## InFeTi₂ in P1̄
r2SCAN results
atomic volume: 16.5 Å3/atom

## KTl2F7 in Cmmm
HSE06 results
atomic volume: 16.7 Å3/atom

## K2SiAs2 in Ibam
PBEsol results
atomic volume: 29.0 Å3/atom

## HgCd₄SeTe₄ in Cm
HSE06 results
atomic volume: 34.0 Å3/atom

## HgTb in Pm3̄m
PET-OMat-S (machine-learned potential) results
atomic volume: 26.1 Å3/atom
observed: volume 24.88 Å³/atom (diffraction)

## ordered In₀.₅Al₀.₅P in I4̄2d
PET-MAD-S 1.6 (machine-learned potential) results
atomic volume: 22.9 Å3/atom

## Bi₄Sc₅Te in I4/m
r2SCAN results
atomic volume: 26.9 Å3/atom

## Sc₂Sb₂Se₃S₃ in Pm
HSE06+D3 results
atomic volume: 25.1 Å3/atom

## ZnSbI in Cmcm
rVV10 results
atomic volume: 34.8 Å3/atom

## Ni₂Pt₄Fe₃ in C2/m
SevenNet-0 (machine-learned potential) results
atomic volume: 13.3 Å3/atom

## Co₂Ru₃ in P3̄m1
PBEsol results
atomic volume: 12.2 Å3/atom

## AlRh in P2₁3
PET-OMAD-S+D3(BJ) (machine-learned potential) results
atomic volume: 13.2 Å3/atom

## HgNaCsTe₂ in I4̄m2
r2SCAN results
atomic volume: 36.6 Å3/atom

## BaSbAsP in Cm
PET-OMAD-S (machine-learned potential) results
atomic volume: 28.6 Å3/atom

## Li₅SbO₅ in C2/m
MACE-MPA-0 (machine-learned potential) results
atomic volume: 10.1 Å3/atom
observed: volume 9.64 Å³/atom (diffraction)

## SrCa2O3 in P-3m1
PBEsol results
atomic volume: 14.7 Å3/atom